Calculated properties

compound; symmetry; system; method; remark; result; experimental value
Ni8SnGe; C2/m, No. 12; -; PBEsol; -; lowest optical phonon at the zone centre (negative if imaginary) 87.40 cm⁻¹; -
SrFe2O6; P-31m, No. 162; -; LDA+U; not the ground state; volume 11.9 Å³ per atom; -
Cd3Ir2Ag; P4/mmm, No. 123; -; HSE06; -; formation energy 0.13 eV per atom; -
chalcopyrite ZnSnAs2; -; -0.5% biaxial strain parallel to (001); PBEsol; -; "energy relative to the unstrained cell 0.340 meV/atom; mean in-plane stress, positive in tension -0.445 GPa"; -
Ga4Se3S; P6_3mc, No. 186; biaxially strained by +2.4% in the (0001) plane, cell otherwise fixed; SevenNet-0+D3(BJ) (machine-learned potential); without LO-TO splitting; highest zone-center phonon frequency 281 cm⁻¹; unstrained Ga4Se3S (alloy, P-6m2): highest zone-centre phonon 324.9 cm⁻¹ (300 K, Raman scattering)
B4 MgSe; -; biaxially strained by +2% in the (0001) plane, cell otherwise fixed; PBEsol+D3(BJ); -; "lowest optical phonon at the zone centre (negative if imaginary) 56.27 cm⁻¹; mean electronic relative permittivity 4.733; long-wavelength refractive index (mean over directions) 2.176; birefringence (extraordinary less ordinary index) 0.035"; "unstrained MgSe (phase not stated): refractive index 2.42 (at 589 nm); unstrained MgSe (rock salt, Fm-3m): electronic permittivity 5.9"
CsYS2; R3m, No. 160; -; rSCAN; -; computed band gap 2.67 eV; -
Mg2Hg2ZnS5; R3m, No. 160; biaxially strained by -2.25% in the (11-20) plane, cell otherwise fixed; HSE06; -; "mean distance to the nearest neighbour 2.415 Å; shortest distance from Mg to its first shell of neighbours 2.405 Å; longest distance from Mg to its first shell of neighbours 2.422 Å"; -
SrSnZnSb2; Cmc2_1, No. 36; -; PET-MAD-S 1.6 (machine-learned potential); -; volume 29.3 Å³ per atom; -
Sc2InAl2N5; R3m; -; PBEsol; -; static dielectric constant 36.2; -
TiSiC2; P-4m2, No. 115; -; PBEsol; -; lowest optical phonon at the zone centre (negative if imaginary) 256.0 cm⁻¹; -
AuSnSb2; Cmmm, No. 65; pressurized to 1 GPa; HSE06; -; computed band gap 0.00 eV; -
BaSe3; P4/mbm, No. 127; -; PET-OMat-S+D3(BJ) (machine-learned potential); -; elastic Debye temperature 220.1 K; -
CuGa7; Fm-3m, No. 225; constrained to the AgGa7 lattice; LDA; -; computed band gap 0.00 eV; -
CaRuSi2; P4/mmm; -; HSE12+SOC; -; volume 16.0 Å³ per atom; -
InGa3As3Sb; Pm, No. 6; constrained to the InGa3P3Sb lattice; HSE06; without LO-TO splitting; highest zone-center phonon frequency 282 cm⁻¹; -
Mo2Cu3Ni; P-6m2, No. 187; -; PET-OMat-S (machine-learned potential); -; "elastic constant C11 228.7 GPa; elastic constant C12 230.8 GPa; elastic constant C13 93.53 GPa; elastic constant C33 303.2 GPa; elastic constant C44 59.72 GPa"; -
InAl3N3As; Pm; -; r2SCAN; -; lowest optical phonon at the zone centre (negative if imaginary) 85.20 cm⁻¹; -
LaTiAu2Ga; I-4m2, No. 119; -; LDA; -; density of states within about 0.2 eV of the Fermi level 0.824 states/eV per atom; -
Mg3Sc4Hf; P4/mmm, No. 123; -; MS-B86bl; -; volume 23.9 Å³ per atom; -
TaV2Si6; C222; -; PET-OMat-S (machine-learned potential); -; volume 13.5 Å³ per atom; -
AuZnGaSe3; Cm, No. 8; -; HSE06; -; computed band gap 0.43 eV; -
Mg2Ge2P3N; C2; -; HSE06; doubtful: it includes the strain energy of another functional's geometry; energy of mixing from MgGeP2 and MgGeN2 in the I-42d structure 82.27 meV/atom; -
Mg2SnGeP4; I-4, No. 82; -; r2SCAN; -; "lattice constant a 5.827 Å; lattice constant c 11.09 Å; density 3.211 g/cm³; mean distance to the nearest neighbour 2.411 Å; mean distance from P to its 4 nearest neighbours 2.486 Å"; -